DFT results

DFT-PBEsol predicts that LaHg2Cd (Fm-3m) (on the lattice of LaHg2Tl) has a longitudinal sound speed in the polycrystalline material of 2.598 km s⁻¹, a transverse wave speed cT in a polycrystalline solid of 1.204 km s⁻¹ and an elastic Debye temperature θD of 136.9 K.
DFT-HSE06 predicts that Ti2CdI4 (C2/m, no. 12) ((001) plane strained biaxially by +0.8%) has a theoretical direct band gap of 0.300 eV.
vdW-DF2 predicts that Na2AlBO4 (I-4, no. 82) has an atomic volume of 10.9 Å^3/atom.
DFT-r2SCAN predicts that NaHf2Cl6 (P-31m) has a unit-cell parameter a of 6.018 Å, a length of lattice vector c of 6.939 Å, a ρ of 4.522 g/cm3 and a mean NN distance of 2.566 Å.
DFT-PBEsol gives CuZnS2O8 (C2/m, no. 12) (under biaxial strain of +2.25% in the (001) plane, other dimensions fixed) a magnetic moment of 0.08 Bohr magnetons per atom.
DFT (LDA) predicts that ScCu2Co (P4/mmm, no. 123) has an atomic volume of 12.3 Å^3/atom.
DFT-PBEsol predicts that PtFeCo6 (Cmmm, no. 65) has a frequency of the lowest Γ-point optical mode (negative values denote imaginary frequencies) of 95.07 cm-1.
PET-OMat-S (machine-learned potential) predicts that Co2Al2Sn (P-3m1, no. 164) (remark: without LO-TO splitting) has a highest-frequency Γ mode without LO–TO splitting of 357 cm-1.
DFT-PBEsol gives Zr3P (I-4, no. 82) an electronic DOS in a window of about ±0.4 eV centered on the Fermi energy of 0.860 states/eV per atom.
DFT-r2SCAN gives Ba2SrLu4O9 (R32, no. 155) a directionally averaged hole effective mass (harmonic mean) of 1.044 m_e.
Experiment gives Fe2AlB2 (Cmmm) a net moment of 0.48 μB/atom (at 2 K, by magnetometry, on a single crystal). DFT-r2SCAN gives Fe2AlB2 MAB phase (shear strain of +3.6% between the [100] and [001] directions) a magnetic moment of 0.60 Bohr magnetons per atom.
EAM (force field) predicts that FeCoNi3 (Cmcm, no. 63) has an atomic volume of 11.1 Å^3/atom.